Calculations on trigonal GaIn3Te2Se2 (P3m1) with PET-OMAD-S+D3(BJ) (machine-learned potential) yield a volume of 28.9 Å³ per atom. With r2SCAN, we obtain for Na2Hf3Cl8 (R3m) a volume of 22.9 Å³ per atom. Calculations on tetragonal WVO5 (I4mm) with PBEsol yield a volume of 16.5 Å³ per atom. Calculations on tetragonal TaYO4 (P-4m2) (at p = 16 GPa) with PBE yield a volume of 10.7 Å³ per atom. In experiments on TaYO4 (P2/c) at ambient pressure, the volume is 12.22 Å³/atom (diffraction). Calculations on monoclinic CrWB8 (C2/m) (biaxial ε_∥ = -4.5%, (100) plane) with PBE yield a volume of 7.5 Å³ per atom. Calculations on trigonal Ti3Sr2BaO9 (P-3m1) (biaxial ε_∥ = +2.25%, (0001) plane) with PBEsol yield a volume of 12.5 Å³ per atom. With PBE, we obtain for hexagonal V3GeS4O (P-6m2) a volume of 17.2 Å³ per atom. Calculations on orthorhombic PdTiSi2 (Pmc2_1) (-3.6% [001] uniaxial strain) with r2SCAN yield a volume of 14.5 Å³ per atom.